Calculated properties

1. In₂Au [Pnma, No. 62], -1.6% isotropic strain within the (100) plane: r2SCAN meta-GGA volume per atom 22.3 Å³/atom; vs lab value: unstrained In2Au (Fm-3m): volume = 22.91 Å³/atom (diffraction)
2. Ta₂MgB₆ [P6/mmm, No. 191]: GAM volume per atom 8.7 Å³/atom
3. Sr9Cd4Bi9 [Pbam], +1% biaxial strain in the (010) plane: optB88-vdW volume per atom 36.6 Å³/atom
4. cinnabar (HgS) [P3221], at 1.5 GPa: r²SCAN+D3(BJ) volume per atom 22.9 Å³/atom; vs lab value: HgS (P3221) at ambient pressure: volume = 23.55 Å³/atom (diffraction)
5. Ru₂MoNb₃ [P4/mmm, No. 123]: DFT-LDA volume per atom 15.6 Å³/atom
6. BaCdPt [P4/nmm], +2.4% biaxial strain in the (001) plane: r2SCAN meta-GGA volume per atom 27.8 Å³/atom
7. MgTaPd6 [P4/mmm]: rev-vdW-DF2 volume per atom 15.4 Å³/atom
8. Pb₂CsF₅ [I4/mmm, No. 139]: DFT-LDA volume per atom 17.6 Å³/atom